{"formula": "RuZr2N3", "sg": "P-3m1", "xc": "PBEsol", "volume [Å3/atom]": 10.9}
{"formula": "O6Si2Sn", "sg": "C2", "case": "+1% uniaxial strain parallel to [001]", "xc": "rev-vdW-DF2", "volume [Å3/atom]": 13.8}
{"formula": "CN3Nb3V", "sg": "Pmm2", "xc": "PET-OMAD-S (machine-learned potential)", "volume [Å3/atom]": 10.2}
{"formula": "NbZrCrN3", "sg": "I4mm", "xc": "SevenNet-0 (machine-learned potential)", "remark": "not the ground state", "volume [Å3/atom]": 10.7}
{"formula": "LaBiAl2O6", "sg": "P-3m1", "xc": "MACE-MPA-0+D3(BJ) (machine-learned potential)", "volume [Å3/atom]": 13.1}
{"formula": "GeSSe", "sg": "P3m1", "xc": "PBE+D3(BJ)", "volume [Å3/atom]": 20.8}
{"formula": "AgW4", "sg": "Fmmm", "case": "(001) in-plane biaxial strain of -1.2%", "xc": "EAM (force field)", "volume [Å3/atom]": 16.2}
{"formula": "H2KN", "sg": "I-4", "xc": "PBEsol", "volume [Å3/atom]": 19.2, "expt.": "H2KN (P21/m): volume 13.86 Å³/atom (diffraction)"}